First-principles data

At the r2SCAN level, a neutral vacant Hf site (site 3 of 3) in C5 Hf6 (space group R-3m) (supercell of 33 atoms, under carbon-rich conditions) shows a defect formation energy of 3.16 eV.
At the r2SCAN level, a (1 0 0) slab of Ta$_{2}$Si (ditantalum silicide) (space group Pnma) (6.7 Å thick film) shows a work function of 3.61 eV.
According to r2SCAN+D3(BJ)+SOC, the (10-10) surface of MgZrSe2 (space group P63/mmc) (9.6 Å film) has a work function of 3.83 eV.
At the LDA level, Mo3 S1 Se6 Te1 V1 (space group Pm) shows a density of states within about 0.4 eV of the Fermi level of 0.380 states/eV per atom.
According to HISS, the Al1 As1 Ga4 Sb4(0 1 0) surface (space group Cm) (8.5 Å thick film) has a theoretical band gap of 1.52 eV.
At the HSE06 level, Ti substituting for Hf (15-fold site) in Hf5Ge3 (space group P63/mcm) (1 in 20) shows a density of states within about 0.4 eV of the Fermi level of 0.379 states/eV per atom.
According to PET-OMat-S+D3(BJ) (machine-learned potential), As3 In5 P2 (space group I-4m2) (remark: without LO-TO splitting) has a top optical phonon of 309 cm⁻¹.
According to r2SCAN, a neutral vacant Ca site (6-fold site) in Ca3 Zn1 (space group Cmcm) (supercell of 24 atoms, under calcium-rich conditions) has a defect formation energy of 1.46 eV.
At the PBEsol level, Cs2AgAuCl6 (space group I4/mmm) shows a volume of 28.4 Å³ per atom. Measurements on it find a volume of 29.98 Å³/atom (diffraction).
At the TM level, the Mg2 Pd2 Sc1(11-20) surface (space group P-3m1) (9.0 Å thick film) shows a work function of 3.79 eV.
According to rVV10, Zn at the Cu position (next to 6 Cu and 6 Ni) in Co1 Cu2 Ni1 (space group P-6m2) (with 25% zinc) has a density of states within about 0.4 eV of the Fermi level of 0.894 states/eV per atom, a spin polarisation near the Fermi level of -35.80 %, a net spin moment of the cell of 2.987 μB and a largest spin moment on one atom of 1.573 μB.
At the WC level, Be1 Cd1 Hg2 Te4 (space group I-42m) (remark: doubtful: it includes the strain energy of another functional's geometry) shows an energy of formation of -0.25 eV per atom.